First-principles data

According to vdW-DF-cx, InSb2Se3 (No. 164) has an atomic volume of 26.6 Å^3/atom.

At the r²SCAN+rVV10 level, MgZn2S3 (No. 36) shows an atomic volume of 20.4 Å^3/atom.

At the r2SCAN level, Ti5Si3C (No. 193) shows an atomic volume of 13.8 Å^3/atom.

When InO(OH) (Pmn21) is measured, the volume is 9.80 Å³/atom (diffraction). According to r²SCAN+rVV10, InO(OH) (No. 31) has an atomic volume of 9.9 Å^3/atom.

At the rev-vdW-DF2 level, Pt2S3 (No. 59) shows an atomic volume of 20.9 Å^3/atom.

At the r2SCAN level, Mn2Pd3 (I4/mmm) shows an atomic volume of 14.8 Å^3/atom.

According to r2SCAN, Fe6Ga2Al (C2/m) has an atomic volume of 12.5 Å^3/atom.

Experiment gives In2Ge2O7 (C2/m) a volume of 12.54 Å³/atom (diffraction). At the HSE06 level, thortveitite-type In2Ge2O7 shows an atomic volume of 13.0 Å^3/atom.

At the r2SCAN level, Y4AsS3 (No. 139) shows an atomic volume of 22.0 Å^3/atom.

According to r²SCAN+U, FeZrTaO6 (No. 102) has an atomic volume of 11.7 Å^3/atom.

Experimentally, BaLa2MnS5 (I4/mcm) has a volume of 24.40 Å³/atom (diffraction). At the r2SCAN level, BaLa2MnS5 (I4/mcm) shows an atomic volume of 24.7 Å^3/atom.

In the lab, Y3Al5O12 (Ia-3d) shows a volume of 10.82 Å³/atom (296 K, diffraction). According to r2SCAN, YAG (Y3Al5O12) (Ia-3d) has an atomic volume of 10.8 Å^3/atom.